Simulation summary

At the r2SCAN level, 3C-carborundum in #216 shows a volume per atom of 10.3 Å3/atom. Measurements on it find a volume of 10.35 Å³/atom (diffraction).

According to PBEsol, Gd2SiMoO8 in #82 (+1.5% equibiaxial strain in (001)) has a strain component in the direction normal to (001) of -1.256 %.

According to TPSS, Ni5Ga3 in Cmmm has a ΔE_f of -0.43 eV per atom.

According to PBEsol, ordered Mg0.75Hg0.25S0.25Te0.75 in #25 (+1% strain along [100], no Poisson relaxation) has a hole eff. mass (directional harmonic avg.) of 0.315 mₑ, an E(ε) − E(0) of 0.570 meV atom⁻¹ and a stress along the uniaxial loading direction (positive for tension) of 0.588 GPa.

According to optB88-vdW, Cd3Y in #225 (under 4 GPa pressure) has a softest optical mode frequency at q = 0 (negative if unstable) of 109.8 1/cm.

At the PBEsol level, RbAgIn2Br8 in P-1 shows a volume per atom of 30.8 Å3/atom.

According to LDA, HfS3 (hafnium trisulphide) in #11 has a hole eff. mass (directional harmonic avg.) of 0.615 mₑ.

According to GW (G0W0 from PBE), RbH (rubidium hydride) in #225 (at the lattice parameters of KH) has a computed energy band gap of 5.00 eV.

According to r2SCAN, hexagonal InGaO3 in #194 has a volume per atom of 11.5 Å3/atom. Experiment gives InGaO3 (P63/mmc) a volume of 11.42 Å³/atom (diffraction).

According to PBEsol, W3MoO12 in Pmm2 (-1.5% biaxial strain in the (001) plane) (remark: doubtful) has an effective mass of electrons of 0.23 mₑ.

According to PBE, BiCa4As in #107 has a volume per atom of 30.8 Å3/atom.

At the r2SCAN level, TiWSe4 in #187 (remark: doubtful: it includes the strain energy of another functional's geometry) shows a ΔE_f of -0.87 eV per atom.

According to EAM (force field), Co2MoTi3 in #42 (+3% [100] uniaxial strain) has a volume per atom of 15.3 Å3/atom.

At the PBE+SOC level, an isolated sheet of ordered Sn0.25Ge0.75Se shows a hole eff. mass (directional harmonic avg.) of 0.209 mₑ.

According to PBEsol, an isolated sheet of ordered WSe1.5Te0.5 (remark: doubtful) has an electron affinity of 3.73 eV.

At the PBEsol level, a sheet of Mo4Se7S (+1% biaxial strain in its plane) shows a hole eff. mass (directional harmonic avg.) of 0.609 mₑ, an E(ε) − E(0) of 2.323 meV atom⁻¹ and an avg. in-plane σ_2D (tension > 0) of 1.362 N/m.

At the r2SCAN level, ScGe2SbTe5 in #156 (remark: doubtful: it includes the strain energy of another functional's geometry) shows a ΔE_f of -0.43 eV per atom.

At the PET-OMat-S (machine-learned potential) level, MoHfLi2O6 in #146 shows a G_VRH of 72.68 GPa, a Young's modulus E in the Hill approximation of 179.6 GPa, an elastic constant C11 of 198.6 GPa, an elastic constant C12 of 45.57 GPa, an elastic constant C13 of 77.73 GPa and an elastic constant C33 of 229.7 GPa.

At the rVV10 level, In5Y3N8 in #35 shows a computed energy band gap of 1.17 eV.

According to vdW-DF2, PtTiSe4 in #10 has a ΔE_f of -0.71 eV per atom.

At the CHGNet 0.3.0+D3(BJ) (machine-learned potential) level, SnTiBa2O6 in #123 (+0.5% equibiaxial strain in (001)) shows a volume per atom of 13.8 Å3/atom.

According to PBEsol, B1 hafnium(IV) carbide (remark: without LO-TO splitting) has a highest phonon wavenumber at q = 0 (without LO–TO splitting) of 455 1/cm.

At the PBEsol level, Sn3Ag in #65 shows a ΔE_f of 0.06 eV per atom.

At the PET-OMat-S (machine-learned potential) level, Ni3CoGe2Si2 in #6 (-0.8% equibiaxial strain in (010)) shows an E(ε) − E(0) of 0.485 meV atom⁻¹ and an average in-plane stress (tensile positive) of -0.710 GPa.